Calculated properties

Task: estimate the HSE06 result for neutral Ge on the Pd site in Pt2PdGe (Fmmm) (32-atom supercell, referenced to the pure elements) (remark: doubtful: it includes the strain energy of another functional's geometry).
Answer: formation energy 1.65 eV

Task: estimate the r²SCAN result for Mn substituting for Co (site 1 of 2) in Co2Si (Pnma) (1 in 16).
Answer: lattice constant a 4.863 Å, lattice constant b 3.753 Å, lattice constant c 6.968 Å, mean distance from the doped site to its 13 nearest neighbours 2.543 Å and change in volume per atom 1.442 %

Q: What does r2SCAN+D3(BJ)-ATM+SOC give for Mo substituting for Ta in tantalum disulfide (R-3m) (1 out of 8) (remark: doubtful: it includes the strain energy of another functional's geometry)?
A: The substitution energy is 1.50 eV.

Q: What does PET-MAD-S 1.6 (machine-learned potential) give for Mo3InS3 (P63/m)?
A: The volume is 21.5 Å³ per atom.

Experiment gives Cu2ZnSnSe4 (tetragonal (kesterite or stannite), I-4) a band gap of 0.93 eV (300 K, spectroscopic ellipsometry).
Task: estimate the HSE06 result for Cu2ZnSnSe4 (I-42m) (remark: doubtful).
Answer: calculated widest gap near the Fermi level 0.645 eV

Q: What does SG4 give for the (11-20) facet of β-strontium cyanamide (3.9 Å thick film)?
A: The electron affinity is 1.56 eV.

Task: estimate the HSE06 result for P substituting for Bi in InBi (P4/nmm) (6.25% P).
Answer: density of states within about 0.4 eV of the Fermi level 0.252 states/eV per atom

Q: What does PBEsol give for neutral Zn on the Mg site (site 1 of 3) in Mg3Hg2ZnTe6 (P3m1) (supercell size: 36 atoms)?
A: The calculated gap between filled and empty levels is 0.198 eV.

Q: What does r²SCAN give for Ag4Pt5 (I4/mmm)?
A: The density of states within about 0.4 eV of the Fermi level is 0.811 states/eV per atom, the shear modulus (Hill average) is 51.33 GPa, the Young's modulus (Hill average) is 140.5 GPa, the elastic constant C11 is 273.2 GPa, the elastic constant C12 is 113.2 GPa and the elastic constant C13 is 151.0 GPa.

Q: What does BEEF-vdW give for the (110) surface of Ge4C (C2/m) (14.4 Å film)?
A: The ionization potential is 4.55 eV.

Task: estimate the HISS result for a neutral vacancy on the Pd sublattice (5-fold site) in La2Pd3AuAs4 (P-4m2) (supercell size: 30 atoms).
Answer: density of states within about 0.4 eV of the Fermi level 0.299 states/eV per atom

Task: estimate the PBEsol result for a neutral vacancy on the Y sublattice in SrMg9Y2 (R-3m) (supercell size: 48 atoms).
Answer: density of states within about 0.4 eV of the Fermi level 0.815 states/eV per atom

Q: What does PBEsol+DMFT give for a neutral Al vacancy (14-fold site) in MnCu3Al4 (P4/mmm) (32-atom cell)?
A: The largest lasting moment of a d shell in the paramagnet is 2.825 μB and the largest instantaneous moment of a d shell is 3.138 μB.

Task: estimate the PET-OMAD-S (machine-learned potential) result for Ru2Rh3Pt2 (C2/m).
Answer: volume 13.8 Å³ per atom

Task: estimate the r²SCAN result for O substituting for Al in RuAl2 (Fddd) (1 in 16).
Answer: substitution energy 1.97 eV

Q: What does HSE06 give for CaRu2S5O (Cm)?
A: The calculated band gap is 0.00 eV.